Computed values

compound; symmetry; case; theory; remark; result; experiment
AlB3N4; Pmm2, orthorhombic; 3 GPa; PBE+D3(BJ); -; V/N 9.2 A^3/atom; -
HfMo2N3; P-6m2, hexagonal; -; MACE-MPA-0 (machine-learned potential); without LO-TO splitting; ω_max(Γ) 567 cm-1; -
NbV2Si6; C2/m, monoclinic; -; DFT-LDA; -; electronic density of states near the Fermi level (within about 0.2 eV) 0.393 states/eV per atom; -
CoAgCu; P3m1; -3% biaxial strain in the (0001) plane; DFT (PBEsol); -; "electronic density of states near the Fermi level (within about 0.4 eV) 0.790 states/eV per atom; maximum local spin moment 1.721 μ_B"; -
Pb2SSe; R-3m; at 3 GPa; LAK; -; calculated electronic band gap 1.05 eV; PbS0.5Se0.5 (alloy, Fm-3m) at ambient pressure: band gap = 0.33 eV (300 K)
InGa2AsSb2; I-4m2, tetragonal; -; DFT (PBEsol); -; V/N 28.4 A^3/atom; -
VNiSi; F-43m, cubic; -; DFT (PBE); -; formation energy -0.33 eV/atom; -
Sn4ZnTe5; I4/mmm, tetragonal; -; BLYP; -; V/N 34.4 A^3/atom; -
CdPbSe2; P4mm; at 1 GPa; r2SCAN+rVV10; -; V/N 26.7 A^3/atom; -
RuCo3Si8; C2/m; at 10 GPa; GFN1-xTB (tight binding); -; V/N 13.6 A^3/atom; -
KYF4; R-3m; -3.6% uniaxial strain along [11-20]; PBE0@PBE; -; calculated minimum direct band gap 10.27 eV; -
BN; -; two-dimensional structure; DFT (PBEsol); -; conduction band minimum below the vacuum level 1.26 eV; -
TaNbN; Cm; +4.5% biaxial strain in the (001) plane; DFT (PBEsol); -; "electronic density of states near the Fermi level (within about 0.2 eV) 0.415 states/eV per atom; elastic strain energy 71.92 meV atom⁻¹; average in-plane normal stress (+ tensile, − compressive) 19.02 GPa"; -
Lu2TaPO8; Cm, monoclinic; -; SevenNet-l3i5 (machine-learned potential); -; formation energy -2.85 eV/atom; -
SrAgAs; P6_3/mmc, hexagonal; uniaxial [1-100] strain of -2.4%; MACE-MPA-0 (machine-learned potential); -; "elastic strain energy 4.457 meV atom⁻¹; uniaxial stress (tension positive) -2.353 GPa"; -
Ir3Pb2Se2; R-3m; -; r2SCAN meta-GGA; -; "ρ 13.21 g/cm3; lattice constant a 5.813 Å; avg. NN distance at the Ir site (2 neighbors) 2.442 Å"; -
ordered Si0.5Sn0.5; P-3m1, trigonal; -; MS2; -; average band velocity magnitude at EF 4.731 10⁵ m/s; -
wurtzite Si0.5Ge0.5; P6_3mc, hexagonal; -; DFT (PBEsol); -; "GH 55.95 GPa; VRH-averaged elastic modulus E 136.7 GPa; energy relative to the P-3m1 phase 7.61 meV atom⁻¹"; -
In3GaTe2Se2; F222, orthorhombic; uniaxial [001] strain of +2%; r2SCAN meta-GGA; -; "lattice constant a 7.005 Å; b lattice parameter 11.53 Å; unit cell dimension c 12.02 Å; ρ 5.658 g/cm3; mean distance to the closest neighbouring atom 2.888 Å; shortest In–neighbor distance in the first coordination shell 2.624 Å"; -
In3GaSe2S2; P3m1, trigonal; biaxial ε∥ = +3%, (0001) plane; PBE+D3(BJ); -; V/N 27.3 A^3/atom; -
Ba2ZnBi2; Ibam, orthorhombic; biaxial ε∥ = +1.5%, (010) plane; MACE-MPA-0 (machine-learned potential); -; "elastic strain energy 3.147 meV atom⁻¹; average in-plane normal stress (+ tensile, − compressive) 0.837 GPa"; -
Li2Sr2PAs; Pmm2, orthorhombic; -; PET-MAD-S 1.6 (machine-learned potential); -; minimum optical phonon frequency ω_min at the Γ point (imaginary modes negative) 73.42 cm-1; -
HfSn2GeO8; Pm, monoclinic; -; DFT (PBEsol); -; avg. NN distance at the Sn site (5 neighbors) 2.042 Å; -
AgCrSe2; R3m, rhombohedral; -; DFT (PBE); -; "lattice constant a 3.755 Å; unit cell dimension c 21.08 Å; ρ 6.151 g/cm3; mean distance to the closest neighbouring atom 2.548 Å; shortest Cr–neighbor distance in the first coordination shell 2.530 Å; maximum first-shell Cr–neighbour separation r_max 2.583 Å"; a = 3.69, c = 21.024 Å (4 K, diffraction)